First-principles data

Task: estimate the r2SCAN+D3(BJ)-ATM+SOC result for Ti4ZnInO2 [P-6m2] (+1.2% biaxial strain in the (10-10) plane).
Answer: volume 13.6 Å³ per atom

Q: What does r²SCAN give for IrCuHf2 [Fm-3m, cubic]?
A: The density is 14.92 g/cm³, the mean distance to the nearest neighbour is 2.808 Å, the lattice constant a is 6.485 Å and the mean distance from the Cu site to its 8 nearest neighbours is 2.808 Å.

Q: What does PET-OMAD-S (machine-learned potential) give for hexagonal GeO2?
A: The volume is 13.6 Å³ per atom.
In the lab, it shows a volume of 13.54 Å³/atom (298 K, diffraction).

Q: What does HSE give for Al2Ga2P3Sb [C2, monoclinic] (at 1.5 GPa)?
A: The longest distance from Sb to its first shell of neighbours is 2.591 Å and the change in volume is -1.821 %.

Q: What does MS1 give for NiSi2 [I4/mcm, tetragonal]?
A: The volume is 12.1 Å³ per atom.
Experimentally, NiSi2 (Fm-3m) has a volume of 13.17 Å³/atom (diffraction).

Q: What does GGA-PBEsol give for Al7P3As2Sb2 [R3m, rhombohedral]?
A: The volume is 23.4 Å³ per atom.

Task: estimate the r²SCAN result for BaSb2O6 [P4/mmm] (+1% biaxial strain in the (001) plane) (remark: without LO-TO splitting).
Answer: highest zone-center phonon 914 cm⁻¹

Task: estimate the r²SCAN result for SnGdN [P4/nmm, tetragonal].
Answer: density of states within about 0.2 eV of the Fermi level 0.464 states/eV per atom, spin polarisation near the Fermi level 28.19 % and largest spin moment on one atom 6.877 μB

Task: estimate the PET-OMAD-S (machine-learned potential) result for MgCd2SeTe2 [Imm2, orthorhombic].
Answer: bulk modulus 42 GPa

Q: What does r²SCAN give for IrBaGe3 [I4mm, tetragonal]?
A: The phonon-limited resistivity at 300 K is 28.3 μΩ cm.

Task: estimate the PET-MAD-S 1.6 (machine-learned potential) result for NbW2C [Cmcm].
Answer: volume 13.5 Å³ per atom

Q: What does r2SCAN+rVV10 give for CdGe3I8 [R-3m, rhombohedral]?
A: The formation energy is -0.68 eV per atom.